Calculated properties

crystal  space group  functional  volume [Å³/atom]  experiment
cubic PbTiO₃  -  TPSS  12  PbTiO3 (P4mm): volume 12.67 Å³/atom (158 K, diffraction)
RhNi2Sn  P4/mmm  PET-OMat-S (machine-learned potential)  14  -
PtPd2Ge4  R-3m  MACE-MPA-0 (machine-learned potential)  18  -
CuAsSe₄  C2/m, monoclinic  DFT (PBEsol)  19  -